compound & space group & case & functional & calculated minimum direct energy gap [eV] & measured \\
\hline
YLaLi2Se4 & P2/m & - & PBEsol+SOC & 1.500 & - \\
Al3PAsSb & C222 & -1% uniaxial strain along [010] & evGW0@r²SCAN & 1.739 & - \\
ordered MgS0.25Te0.75 & Cm & - & sX-LDA & 2.204 & - \\
LiNO2 & Amm2 & - & GGA-PBEsol & 0.898 & - \\
InTlSeCl6 & I-4 & - & TM & 2.189 & - \\
ZrSe3 & P21/m & +2% uniaxial strain along [010], other dimensions held & optPBE-vdW & 0.818 & - \\
NbNO & I4_1md & - & GGA-PBEsol & 1.423 & NbNO (P21/c): band gap 2.1 eV (film) \\
Zn4CaS5 & I-4m2 & - & DFT-LDA & 1.985 & - \\
zirconium disulphide & Pbca & - & HSE06 hybrid DFT & 1.827 & - \\
potassium metatantalate & Pm-3m & - & ωB97X & 9.104 & smallest direct gap 4.35 eV (single crystal, spectroscopic ellipsometry) \\
ordered In0.25Ga0.75N & R3m & - & DD-RSH-CAM & 1.941 & In0.25Ga0.75N (alloy, P63mc): band gap 2.55 eV (film, 105 nm, 295 K, optical transmission) \\
AcCsSe2 & P6_3/mmc & - & WC & 2.520 & - \\
Fr2AsCl5 & I4mm & +1.5% biaxial strain in the (001) plane, other dimensions held & Hartree-Fock & 10.32 & - \\
ordered In0.25Al0.75P0.5As0.5 & P-4m2 & +2% uniaxial strain along [110] & HSE06 hybrid DFT & 1.984 & - \\
SrPb2Se3 & P-3m1 & - & AM05 & 1.080 & - \\
NaGeP & P3m1 & - & HSE06 hybrid DFT & 2.176 & - \\
ilmenite-type ZnTiO3 & R-3 & - & PBE0 & 5.534 & band gap 3.06 eV \\
CdMgSSe & P-4m2 & - & evGW0@r²SCAN & 3.290 & - \\
ordered NaBeP0.5As0.5 & P-6m2 & - & SOGGA11-X & 3.920 & - \\
CsCl-type caesium auride & - & - & DFT-LDA & 1.607 & - \\
Zn3Mg3Se5Te & P3m1 & - & GGA-PBEsol & 0.740 & - \\
CsRbNaAlH6 & F-43m & -0.5% biaxial strain in the (001) plane & HISS & 4.190 & - \\
ordered PbSe0.5Te0.5 & Pmm2 & +1.6% uniaxial strain along [010] & r2SCAN meta-GGA & 0.741 & unstrained PbSe0.5Te0.5 (alloy, Fm-3m): band gap 0.3 eV (300 K, optical gap) \\
orthorhombic silicon(IV) selenide & - & - & r²SCAN0 & 3.861 & - \\